We ran GGA-PBEsol on the (010) surface of Sr2ZnAl3 (Cm) (4.7 Å film) and found that its density of states within about 0.2 eV of the Fermi energy is 0.950 states/eV per atom. We ran rev-vdW-DF2 on a (112̄0)-oriented film of TaLaSi₃ (approximately 9 Å thick, indexed in the unit cell of the ordered structure) and found that its vacuum work function is 4.56 eV. We ran DFT-LDA on an ultrathin sheet of ReWS₄ (Cm, #8) (1 ML) (remark: doubtful: it includes the strain energy of another functional's geometry) and found that its formation energy is -0.71 eV atom⁻¹. When Hᵢ⁰ in InMgCa (I4/mmm, #139) (30-atom supercell) is calculated with mTASK, the density of states within about 0.4 eV of the Fermi energy is 0.492 states/eV per atom. When Ni_Cr in LiMgPdSn-type GaCoFeCr (1/8 substitution) is calculated with r2SCAN meta-GGA (remark: doubtful: the cells may be in different spin or electronic states, so their differences needn't come from the stated change), the unit-cell parameter a is 5.727 angstrom, the avg. dopant–NN distance (8 neighbors) is 2.464 angstrom and the relative change in volume per atom is -2.367 %. We ran HSE06 hybrid DFT on Cr_Al (6-fold site) in delta-Ni₂Al₃ (1/18 substitution) and found that its substitution energy E_sub is 2.21 eV. When NiCrN₂ (I4̄2d, #122) is calculated with HSE06 hybrid DFT (remark: doubtful), the highest spin moment of any atom is 1.999 μB. When Se_Sn⁰ (site 2 of 2) in Sn₂TaS₃Se₃ (P3m1, #156) (36-atom supercell) is calculated with rMS-RPBEl, the density of states within about 0.4 eV of the Fermi energy is 0.224 states/eV per atom. We ran r2SCAN meta-GGA on the (101̄0) surface of Zn₃Sc₄Si (R3̄m, #166) (t_film = 6.7 Å) and found that its calculated energy band gap is 0.00 eV. When the (110) surface of InNiPdY (F4̄3m, #216) (t_film = 7.0 Å) is calculated with HSE06 hybrid DFT, the calculated energy band gap is 0.00 eV. We ran PET-OMat-S (machine-learned potential) on Vac_P⁰ (site 1 of 4) in ordered AlP₀.₆₂₅Sb₀.₃₇₅ (Amm2, #38) (relative to the pure elements, supercell of 32 atoms) and found that its formation enthalpy is 3.86 eV. When thenardite-type Cd₂SiO₄ is calculated with LDA (VWN), the calculated lowest direct bandgap is 1.638 eV. When MnPbLi₂Cl₆ (R3̄, #148) is calculated with GGA-PBEsol, the bulk modulus B is 29 GPa. We ran PET-OMat-S (machine-learned potential) on the (112̄0) surface of NbZrHf₂N₃ (R3m, #160) (t_film = 4.8 Å) and found that its E_surf is 1.92 J m-2. When Mg substituting for Ge (site 1 of 2) in Ge (P43212) (1 in 48) is calculated with SevenNet-l3i5 (machine-learned potential), the substitution energy E_sub is 0.31 eV. When MnB₂ (P6/mmm, #191) is calculated with GGA-PBEsol, the density of states within about 0.4 eV of the Fermi energy is 0.267 states/eV per atom and the highest spin moment of any atom is 2.182 μB. In experiments on MnB2 (P6/mmm), the ordered moment is 2.6 μB (powder, for Mn, neutron diffraction).